Computed values

PtAg15 (P-6m2, hexagonal) / GFN1-xTB (tight binding) / volume: 19 Å³ per atom
LaIrIn2 (Cmcm, orthorhombic) / TM / calculated band gap: 0.0 eV
Ga4TiO8 (C2/m, monoclinic), shear strain of +4.5% between the [001] and [010] directions / SG4 / energy relative to the unstrained cell: 5.486 meV/atom / shear stress: 3.457 GPa
Hf2PtS2Se4 (Cm, monoclinic), uniaxial [001] strain of +2%, laterally clamped / MACE-MPA-0+D3(BJ) (machine-learned potential) / energy relative to the unstrained cell: 1.649 meV/atom / uniaxial stress, positive in tension: 1.135 GPa
RuFeCo4 (Pmmm, orthorhombic), lattice fixed to that of RuFeIr4 / PBEsol / calculated band gap: 0.0 eV
AuCu2S2 (I4/mmm) / r²SCAN+D3(BJ) / energy of formation: -0.2 eV per atom
Be4Zn2Se5Te (P3m1, trigonal) / r2SCAN / density: 4.773 g/cm³ / mean distance to the nearest neighbour: 2.292 Å / lattice constant a: 3.823 Å / lattice constant c: 18.95 Å / mean distance from the Be site to its 4 nearest neighbours: 2.312 Å
NbNi3 (R-3m, rhombohedral) / WC / density of states within about 0.4 eV of the Fermi level: 0.824 states/eV per atom
SrPb2Hf3O9 (Cmmm, orthorhombic) / MACE-MPA-0 (machine-learned potential) / volume: 14 Å³ per atom
Ta2NiMo6 (C2/m) / r2SCAN / energy of formation: 0.0 eV per atom
AgAlTiTe4 (I-4, tetragonal), lattice fixed to that of AgAlSnTe4 / HSE06 / calculated band gap: 1.4 eV
ZnIrH6 (R-3, rhombohedral) / r2SCAN / density of states within about 0.2 eV of the Fermi level: 0.176 states/eV per atom
CsCl-type PbS, at 1.5 gigapascals / LDA / volume: 22 Å³ per atom [experiment: PbS (Fm-3m) at ambient pressure: volume = 25.86 Å³/atom (120 K, diffraction)]
Zr3NbMg2C2 (P-6m2, hexagonal) / HSE06 / density of states within about 0.4 eV of the Fermi level: 0.486 states/eV per atom
K4Sn4As2SbP (Cm, monoclinic), lattice fixed to that of K4Pb4As2SbP / LAK / calculated smallest direct gap: 0.665 eV
Ta2Ir3Co3 (Pm, monoclinic) / MS2 (remark: doubtful: the cells may be in different spin or electronic states, so their differences needn't come from the stated change) / density of states within about 0.2 eV of the Fermi level: 0.584 states/eV per atom
LiAlSe2 (I-42d, tetragonal), uniaxial [100] strain of -2.4%, laterally clamped / HSE06 / calculated smallest direct gap: 3.958 eV / hole mass (harmonic mean over directions): 0.567 m_e / energy relative to the unstrained cell: 2.586 meV/atom / uniaxial stress, positive in tension: -1.464 GPa [experiment: unstrained LiAlSe2 (Pna21): band gap = 3.6 eV (powder, optical band gap)]
Ba2SrHgO4 (P2/m, monoclinic) / PBEsol (remark: doubtful) / hole mass (harmonic mean over directions): 0.913 m_e
W2MoSe4Te2 (P3m1, trigonal) / rev-vdW-DF2 / hole mass (harmonic mean over directions): 0.778 m_e
Mn2Ni4PtPd (Pmmm, orthorhombic), +0.75% biaxial strain parallel to (001) / MACE-MPA-0 (machine-learned potential) / energy relative to the unstrained cell: 1.068 meV/atom / mean in-plane stress, positive in tension: 1.751 GPa
TaNbN2 (P-3m1, trigonal), +0.75% biaxial strain parallel to (11-20) / r2SCAN (remark: doubtful) / mean Fermi velocity: 4.478 10⁵ m/s
MnFeSn (Pnma, orthorhombic) / LDA (remark: doubtful: it includes the strain energy of another functional's geometry) / energy of formation: 0.2 eV per atom
K3Na2AuO2Te (P-4m2) / r2SCAN / volume: 27 Å³ per atom
Ti3Se4 (C2/m, monoclinic), at 2 gigapascals / PBEsol (remark: doubtful) / largest spin moment on one atom: 0.000 μB